LiMnCu₂F₇ (P1̄)
functional: DFT-r2SCAN
net magnetic moment μ: 0.00 μB per atom

ilmenite-type MnNiO₃, uniaxially strained by +3% along [11̄00]
functional: DFT-PBE
remark: not the ground state
net magnetic moment μ: 1.00 μB per atom
experimental value: unstrained MnNiO3 (R-3): saturation moment per atom 0.088 μB (298 K, room temperature, not ground state)

GaVCGe (P3m1)
functional: DFT-r2SCAN
net magnetic moment μ: 0.27 μB per atom

CoFe (Cmmm)
functional: DFT-PBE
net magnetic moment μ: 2.12 μB per atom
experimental value: CoFe (ordered CsCl type, Pm-3m): saturation moment per atom 2.5 μB (298 K, atomically ordered, approximate value)

Li3Ga3VO8 (C2/m)
functional: PBE+U
net magnetic moment μ: 0.07 μB per atom

Li2MnCrF7 (Imma)
functional: PBE+U
net magnetic moment μ: 0.73 μB per atom

Ni₄MnGeO₈ (F4̄3m)
functional: PBE+U
net magnetic moment μ: 0.79 μB per atom

Mn₃PtZn₄ (Cmmm)
functional: DFT-PBEsol
net magnetic moment μ: 1.15 μB per atom

L12 Fe₃Ga, uniaxial strain ∥ [001]: -2.4%, transverse dimensions constant
functional: LAK
net magnetic moment μ: 1.85 μB per atom

Cu2Sb-type Fe₂As
functional: WC
net magnetic moment μ: 1.09 μB per atom

L10 NiFe (P4/mmm)
functional: r2SCAN+rVV10
net magnetic moment μ: 1.75 μB per atom
experimental value: Fe0.5Ni0.5 (alloy, Fm-3m): saturation moment per atom 1.65 μB (magnetisation)

Cs₂RuCl₆ (Fm3̄m), uniaxial strain ∥ [001]: +1.5%, transverse dimensions constant
functional: DFT-PBEsol
net magnetic moment μ: 0.22 μB per atom

HfVO4 (R-3m)
functional: SCAN
net magnetic moment μ: 0.17 μB per atom

cubic CaRuO₃
functional: optB88-vdW
net magnetic moment μ: 0.34 μB per atom

V2O3 (Pnma)
functional: DFT-PBE
net magnetic moment μ: 0.63 μB per atom

Eu₂HgBi (Fm3̄m)
functional: DFT-PBEsol
net magnetic moment μ: 3.67 μB per atom